Calculated properties

PBEsol gives Rb2Cd2SnTe4 (space group No. 12) (on the lattice of Cs2Cd2SnTe4) (remark: without LO-TO splitting) a top zone-centre optical mode of 157 cm⁻¹.

SevenNet-0 (machine-learned potential) predicts that NiGaO3 (space group No. 194) (+1% biaxial strain in the (11-20) plane) (remark: without LO-TO splitting) has a top zone-centre optical mode of 595 cm⁻¹.

LDA gives Ca2AuAs (space group No. 225) (remark: without LO-TO splitting) a top zone-centre optical mode of 201 cm⁻¹.

HSE06 gives Mg2CdZnS4 (space group No. 160) (remark: without LO-TO splitting) a top zone-centre optical mode of 403 cm⁻¹.

HSE06 gives ZrNb2Al2 (space group No. 127) (remark: without LO-TO splitting) a top zone-centre optical mode of 454 cm⁻¹.

PBEsol predicts that AlB2-type ZrB2 (space group P6/mmm) (remark: without LO-TO splitting) has a top zone-centre optical mode of 783 cm⁻¹.

r²SCAN gives ZrGeO4 (space group No. 88) (+1.5% biaxial strain in the (001) plane) (remark: without LO-TO splitting) a top zone-centre optical mode of 771 cm⁻¹. As measured, unstrained ZrGeO4 (I41/a) has a highest zone-centre phonon of 802 cm⁻¹ (powder, Raman spectroscopy).

SOGGA gives Ag2RbPS4 (space group No. 121) (on the lattice of Na2RbPS4) (remark: without LO-TO splitting) a top zone-centre optical mode of 480 cm⁻¹.

r²SCAN gives LuSi (space group No. 63) (remark: without LO-TO splitting) a top zone-centre optical mode of 362 cm⁻¹.

optB88-vdW gives SrO2 (space group No. 71) (on the lattice of CaO2) (remark: without LO-TO splitting) a top zone-centre optical mode of 885 cm⁻¹. Experiment gives unstrained SrO2 (I4/mmm) a highest zone-centre phonon of 865 cm⁻¹ (powder, Raman).

r²SCAN predicts that Rh3CuNi4 (space group No. 123) (remark: without LO-TO splitting) has a top zone-centre optical mode of 272 cm⁻¹.

Stillinger-Weber (force field) predicts that Zn5STe4 (space group Imm2) (remark: without LO-TO splitting) has a top zone-centre optical mode of 411 cm⁻¹.